First-principles data

Task: estimate the PET-MAD-S 1.6 (machine-learned potential) result for Ru4La4Si3Ge (I4mm).
Answer: cell volume per atom 21.7 A^3/atom

As measured, Cu2ZnSnSe4 (I-42m) has a volume of 22.93 Å³/atom (diffraction).
Q: What does r²SCAN give for Cu2ZnSnSe4 (I-42m)?
A: The cell volume per atom is 23.1 A^3/atom.

Experimentally, unstrained CuAu3 (Pm-3m) has a volume of 17.07 Å³/atom (diffraction).
Task: estimate the WC result for CuAu3 (Pm-3m) (-1.5% uniaxial strain along [111]).
Answer: cell volume per atom 15.7 A^3/atom

When NiBaGe (Pnma) is measured, the volume is 25.03 Å³/atom (293 K, diffraction).
Q: What does PBEsol give for NiBaGe (P4/nmm)?
A: The cell volume per atom is 26.6 A^3/atom.

Measurements on unstrained Cu3Sn (Cmcm) find a volume of 14.29 Å³/atom (293 K, diffraction).
Q: What does r2SCAN+SOC give for Cu3Sn (P63/mmc) (-1% biaxial strain in the (0001) plane)?
A: The cell volume per atom is 13.9 A^3/atom.

Task: estimate the PET-MAD-S 1.6 (machine-learned potential) result for Cu2GeS3 (Imm2).
Answer: cell volume per atom 18.3 A^3/atom

Task: estimate the PBEsol result for InGa5ScSb7 (R3m).
Answer: cell volume per atom 30.3 A^3/atom

As measured, TaInO4 (P2/c) has a volume of 11.98 Å³/atom (diffraction).
Task: estimate the r²SCAN result for wolframite-type TaInO4.
Answer: cell volume per atom 12.1 A^3/atom

Q: What does PBEsol give for In5P3As2 (Cm) (at 2 GPa)?
A: The cell volume per atom is 25.7 A^3/atom.

Experimentally, BiSI (Pnma) has a volume of 29.62 Å³/atom (diffraction).
Q: What does PBEsol+D3(BJ) give for BiSI (P3m1)?
A: The cell volume per atom is 29.8 A^3/atom.

Q: What does WC give for Mg4RbSb3 (P4/mmm) (at 8 GPa)?
A: The cell volume per atom is 25.3 A^3/atom.

Q: What does PBEsol give for InNi4Zr (F-43m)?
A: The cell volume per atom is 13.3 A^3/atom.

Task: estimate the sX-LDA result for PbLi2F6 (P-31m).
Answer: cell volume per atom 10.2 A^3/atom

Q: What does LDA give for SnPbSe2 (R3m)?
A: The cell volume per atom is 27.2 A^3/atom.

Task: estimate the r²SCAN result for ZnMo4SiC2 (P-6m2).
Answer: cell volume per atom 13.0 A^3/atom

Q: What does r2SCAN+SOC give for Sc3Pd2Zn3 (P-62m)?
A: The cell volume per atom is 18.0 A^3/atom.

Q: What does HSE06 give for In3AsSeS (C2)?
A: The cell volume per atom is 23.3 A^3/atom.

Q: What does HSE06 give for Au4NiMg2 (I4/mmm)?
A: The cell volume per atom is 17.5 A^3/atom.

Q: What does HSE06 give for In2Ir (C2/m) (+1.5% biaxial strain in the (001) plane)?
A: The cell volume per atom is 20.2 A^3/atom.

Q: What does LDA give for GaNi2Mo (P4/mmm)?
A: The cell volume per atom is 11.9 A^3/atom.

Q: What does HSE06 give for Al5GaSbAs5 (P3m1)?
A: The cell volume per atom is 24.0 A^3/atom.

Q: What does EAM (force field) give for PdNi2W3Ti6 (Immm)?
A: The cell volume per atom is 16.2 A^3/atom.

In the lab, NiB (Cmcm) shows a volume of 8.02 Å³/atom (diffraction).
Q: What does PET-OMat-S (machine-learned potential) give for NiB (C2/m)?
A: The cell volume per atom is 8.9 A^3/atom.

Task: estimate the GFN1-xTB (tight binding) result for Ge2Sn2Si3C (Amm2).
Answer: cell volume per atom 21.9 A^3/atom

Task: estimate the LDA result for Al2RhRu (P4/mmm).
Answer: cell volume per atom 12.9 A^3/atom

Task: estimate the SevenNet-l3i5 (machine-learned potential) result for AcCsF4 (P4/mmm) (+2% uniaxial strain along [001]).
Answer: cell volume per atom 21.8 A^3/atom

Q: What does SevenNet-0+D3(BJ) (machine-learned potential) give for CdNaI3 (C2/m)?
A: The cell volume per atom is 35.3 A^3/atom.

Task: estimate the PET-MAD-S 1.6 (machine-learned potential) result for HgCdMgS3 (Imm2).
Answer: cell volume per atom 24.7 A^3/atom

Experimentally, unstrained MoS2 (R3m) has a volume of 17.73 Å³/atom (diffraction).
Q: What does rVV10 give for rhombohedral MoS2 (-2% uniaxial strain along [1-100])?
A: The cell volume per atom is 18.2 A^3/atom.

Task: estimate the BEEF-vdW result for Hf3NbCN3 (P4/mmm).
Answer: cell volume per atom 11.7 A^3/atom

Q: What does PBE0 give for CdCs2Cl2Br2 (I4/mmm)?
A: The cell volume per atom is 36.6 A^3/atom.

Q: What does HSEsol give for CaLaNiCu (Amm2)?
A: The cell volume per atom is 22.8 A^3/atom.